Formula, Symmetry, Case, Functional, Remark, Highest-frequency Γ mode without LO–TO splitting [cm⁻¹], measured
1T-PtSe2, -, +1% uniaxial strain parallel to [11-20], vdW-DF2, without LO-TO splitting, 197, -
Pb4SiGe3, P3m1, -0.75% biaxial strain in the (10-10) plane, r2SCAN, without LO-TO splitting, 336, -
ZrTe, #129, "+2.4% (001) biaxial strain, out-of-plane dimension fixed", vdW-DF3-opt1, without LO-TO splitting, 186, -
ordered Cd0.4Zn0.6Te, #160, -, PBEsol, without LO-TO splitting, 192, -
Al2In3P3As2, #44, +1% isotropic strain within the (001) plane, r2SCAN, without LO-TO splitting, 408, -
MgSr2BaO, #123, -, r2SCAN, without LO-TO splitting, 206, -
CrB-type NiB, -, +3% [010]/[100] shear strain, PBEsol, without LO-TO splitting, 789, -
CsLiO2Cl, Cm, -, SevenNet-0 (machine-learned potential), without LO-TO splitting, 1229, -
Mo2B3, Imm2, -, PBEsol, without LO-TO splitting, 815, -
TaKAs2, #122, +1.6% isotropic strain within the (001) plane, PET-OMat-S (machine-learned potential), without LO-TO splitting, 284, -
Pt3Rb2Se4, #69, -, PET-OMat-S (machine-learned potential), without LO-TO splitting, 227, -
rock-salt SrO, #225, -, N12, without LO-TO splitting, 201, highest zone-centre phonon = 224.2 cm⁻¹ (TO mode)
MgSr2Sb2, #36, -0.8% uniaxial strain parallel to [001], r2SCAN, without LO-TO splitting, 253, -
In4PdNi, #123, -, r2SCAN, without LO-TO splitting, 183, -
TaVNi6, Cmmm, +3% uniaxial strain along [100], PET-OMAD-S (machine-learned potential), without LO-TO splitting, 274, -
KCsS, #216, -, r2SCAN, without LO-TO splitting, 145, -